crystal  space group  system  experiment  method  remark  result
orthorhombic K2Pt3Se4  Fmmm  -  -  DFT (PBEsol)  without LO-TO splitting  top optical phonon 238 cm⁻¹
trigonal Zr2SSe2Te  P3m1  -  -  r2SCAN meta-GGA  doubtful: it includes the strain energy of another functional's geometry  energy of formation -1.50 eV per atom
CdSiSb2  I-42d  -  -  DFT (PBEsol)  -  energy of formation 0.09 eV per atom
MgV2S4  C2/m  -  -  PBEsol+DMFT  -  largest lasting moment of a d shell in the paramagnet 0.717 μB; largest instantaneous moment of a d shell 1.930 μB; mass enhancement of the quasiparticles 1.841
tetragonal SrAu2As2  I4/mmm  -  -  r2SCAN meta-GGA  -  density of states within about 0.2 eV of the Fermi level 0.316 states/eV per atom
SrAs2Sc2O7  R32  -  -  r2SCAN meta-GGA  -  density 3.391 g/cm³; mean distance to the nearest neighbour 1.877 Å; lattice constant a 5.501 Å; lattice constant c 24.64 Å; mean distance from the As site to its 3 nearest neighbours 1.785 Å
cubic manganese aluminum (MnAl)  Pm-3m  -1% biaxial strain parallel to (111)  -  DFT (PBEsol)  -  net moment 0.92 μB per atom
rhombohedral CaZnSi2  R-3m  -  -  HSE06 hybrid DFT  -  energy of formation -0.02 eV per atom
monoclinic Mo2Al3  C2/m  -  -  r2SCAN meta-GGA  -  mean distance from the Mo site to its 9 nearest neighbours 2.727 Å
trigonal Cd3PbS3Te  P3m1  -  -  SCAN+rVV10  -  calculated smallest direct gap 0.697 eV
MgHgS2  R3m  -  -  DFT (PBEsol)  -  elastic constant C13 40.95 GPa; elastic constant C33 87.26 GPa; elastic constant C44 14.24 GPa; Poisson's ratio (Hill average) 0.371; longitudinal speed of sound in a polycrystal 4.013 km/s; transverse speed of sound in a polycrystal 1.816 km/s
SnGe2Si2  R3m  -  -  r2SCAN meta-GGA  -  lowest optical phonon at the zone centre (negative if imaginary) 46.44 cm⁻¹
cubic ScNiPdIn  F-43m  -  -  MACE-MPA-0 (machine-learned potential)  -  shear modulus (Hill average) 36.11 GPa; Young's modulus (Hill average) 97.39 GPa; elastic constant C11 173.1 GPa; elastic constant C12 51.77 GPa; elastic constant C13 96.04 GPa; elastic constant C33 129.1 GPa
cubic ordered Hf0.5Zr0.5Mo2  F-43m  -  -  mBEEF  -  volume 17.7 Å³ per atom
InGaTe2  P3m1  +2.4% biaxial strain in the (0001) plane  -  rVV10  without LO-TO splitting  top optical phonon 220 cm⁻¹
tetragonal SrMg2Pb2  I4/mmm  -  -  r2SCAN meta-GGA  -  bulk modulus 33 GPa
orthorhombic MgSiPAs  I212121  -  -  BEEF-vdW  -  hole mass (harmonic mean over directions) 0.305 m_e; shear modulus (Hill average) 32.73 GPa; Young's modulus (Hill average) 84.08 GPa; Poisson's ratio (Hill average) 0.285; longitudinal speed of sound in a polycrystal 6.115 km/s
rhombohedral LiCNS  R3m  -  -  rev-vdW-DF2  -  elastic Debye temperature 233.4 K
hexagonal Hf3AuAl3Si2  P-62m  -  -  SCAN+rVV10  -  calculated band gap 0.00 eV
Cr3Si-type Nb3Rh  -  +1.5% biaxial strain parallel to (001)  unstrained Nb3Rh (Pm-3n): volume = 16.73 Å³/atom (diffraction)  HSE12+SOC  -  volume 17.1 Å³ per atom
β-elemental tin  -  +1% axial strain along [001] at fixed cross-section  -  SCAN  -  density of states within about 0.2 eV of the Fermi level 0.457 states/eV per atom; mean Fermi velocity 13.15 10⁵ m/s; energy relative to the unstrained cell 0.760 meV/atom; uniaxial stress, positive in tension 0.874 GPa
monoclinic Nb4VCrC2N4  Cm  +3% biaxial strain parallel to (100)  -  PET-OMAD-S (machine-learned potential)  -  energy relative to the unstrained cell 36.30 meV/atom; mean in-plane stress, positive in tension 18.31 GPa
TiMo3Si2C6  P3m1  -  -  MACE-MPA-0 (machine-learned potential)  -  volume 12.0 Å³ per atom
trigonal NaScS2  P-3m1  -  -  PET-OMat-S+D3(BJ) (machine-learned potential)  -  volume 19.7 Å³ per atom